Computed values

formula	symmetry	system	theory	remark	result	experiment
CoIr	P-3m1, trigonal	(3+3) SL	GGA-PBE	-	average DOS within approximately ±0.4 eV of the Fermi level 1.225 states/eV per atom; spin polarisation in the vicinity of the Fermi level -32.51 %; maximum local spin moment 1.780 μB; orientationally averaged unscreened plasma frequency 6.693 eV; intraband plasma frequency ωp (E ∥ ab) 7.279 eV; Drude plasma frequency for light polarized along c 5.330 eV	-
tetragonal BaNi2As2	I4/mmm	-	GGA-PBE	-	average DOS within approximately ±0.4 eV of the Fermi level 0.760 states/eV per atom	-
NiSi2	Fm-3m	-	GGA-PBE	doubtful: it includes the strain energy of another functional's geometry	E_f -0.34 eV/atom	formation enthalpy -87.7 kJ/mol, or -0.303 eV/atom (thermochemical value of Oelsen and Samson-Himmelstjerna)
Al2Ga2SbAs3	P3m1, trigonal	(2+2) SL	GFN1-xTB (tight binding)	-	maximum zone-centre phonon frequency ω_max of the modelled cell 336.3 cm-1	-
PbI2	-	freestanding sheet, two monolayers in the same orientation, iodine above iodine	PBE+D3(BJ)	-	theoretical Eg^dir 2.644 eV	-
Ga2TeSe	-	freestanding sheet	DFT-LDA	doubtful	E_vac − E_CBM 4.18 eV	-
Li4ZnFeO4	P-3m1, trigonal	(2+2) SL	PET-OMat-S (machine-learned potential)	-	V/N 9.0 Å^3/atom	-
NbMoTiVSi4	Pmm2, orthorhombic	(1+1) SL	GGA-PBEsol	-	V/N 14.4 Å^3/atom	-
SnGeSe4	I-4, tetragonal	-	GGA-PBE	-	V/N 32.0 Å^3/atom	-
LaYRh2As2	Imm2, orthorhombic	(1+1) SL	r²SCAN	-	average DOS within approximately ±0.4 eV of the Fermi level 0.506 states/eV per atom	-
NiCuIn	P3m1, trigonal	-	PET-OMat-S (machine-learned potential)	-	bulk modulus B 95 GPa	-
Nb2Mo3W3	R-3m, rhombohedral	(1+1) SL	GGA-PBE	doubtful: it includes the strain energy of another functional's geometry	E_f -0.07 eV/atom	-
VSnSe2S2	P2/m, monoclinic	(2+2) SL	PBE+D3(BJ)	-	average DOS within approximately ±0.4 eV of the Fermi level 0.537 states/eV per atom; spin polarisation in the vicinity of the Fermi level 45.32 %; maximum local spin moment 0.958 μB	-
RhPt	P4/mmm, tetragonal	(3+3) SL	GGA-PBE	-	theoretical E_gap 0.00 eV	-
AlBN2	P3m1	-	GGA-PBEsol	-	cell parameter a 2.851 angstrom; length of lattice vector c 4.665 angstrom; density ρ 3.327 g/cm^3; ⟨dNN⟩ 1.641 angstrom; average distance from Al to its 4 nearest neighbors 1.823 angstrom	-
MoSeTe	-	sheet, two layers, turned 180°, Te over Mo	HSE	-	theoretical E_gap 1.20 eV	-
Zr2CN	C2/m, monoclinic	-	r²SCAN	-	theoretical E_gap 0.00 eV	-
CdHgTe2	P2	1 + 1 superlattice	HSE06@PBE	-	theoretical E_gap 0.46 eV	-
Li2Al3Ag3	Pmmm	1 + 1 superlattice	GGA-PBEsol	-	V/N 15.5 Å^3/atom	-
B4AsPSb2	R3m	1 + 1 superlattice	GGA-PBEsol	-	density ρ 5.366 g/cm^3; ⟨dNN⟩ 2.072 angstrom; cell parameter a 3.499 angstrom; length of lattice vector c 34.38 angstrom; average distance from As to its 4 nearest neighbors 2.108 angstrom; average distance from P to its 4 nearest neighbors 2.062 angstrom	-
Sb2Te3	-	freestanding sheet, bilayer, 180° twist, Te on top of Te	PBE+D3(BJ)	-	adhesion energy between the two layers 0.239 J/m²	-
rock salt AlAs	Fm-3m, cubic	-	GGA-PBE	-	average DOS within approximately ±0.4 eV of the Fermi level 0.390 states/eV per atom	-
Zn2PI	-	freestanding sheet	HSE	doubtful	E_vac − E_VBM 4.90 eV	-
AlN	-	-	MACE-MPA-0 (machine-learned potential)	-	V/N 10.7 Å^3/atom	volume 10.43 Å³/atom (diffraction)
HgZnSiSe4	I-4, tetragonal	-	GGA-PBEsol	-	directional harmonic mean hole mass ⟨1/mh*⟩⁻¹ 0.566 m0	-
PtSe2	-	freestanding sheet, bilayer, parallel stacking, Se above subsurface Se	GGA-PBE	-	E_vac − E_VBM 4.71 eV	-
SnS2	-	freestanding sheet, bilayer, parallel stacking, S above subsurface S	HSEsol	-	E_vac − E_CBM 5.08 eV	-
Cu2CoSn	Cmcm	-	SevenNet-0 (machine-learned potential)	-	bulk modulus B 124 GPa	-
RbNaLi2Se4	P-3m1, trigonal	(2+2) SL	PBE+D3(BJ)	-	directional harmonic mean hole mass ⟨1/mh*⟩⁻¹ 0.878 m0	-
HfScN2	P4/mmm	1 + 1 superlattice	r²SCAN	-	average DOS within approximately ±0.4 eV of the Fermi level 0.207 states/eV per atom; arithmetic mean of the Voigt and Reuss shear moduli 189.7 GPa; Hill-averaged Young's modulus 454.8 GPa; νH 0.199; polycrystalline P-wave velocity 7.428 km s⁻¹; speed of sound (shear waves, polycrystal) 4.554 km s⁻¹	-
Ti2CuRuNi2Al2	P4mm, tetragonal	(2+2) SL	WC	-	magnetic moment per atom 0.01 μB per atom	-
TiGaAl2Sb4	P-4m2, tetragonal	-	r²SCAN	-	maximum local spin moment 0.899 μB	-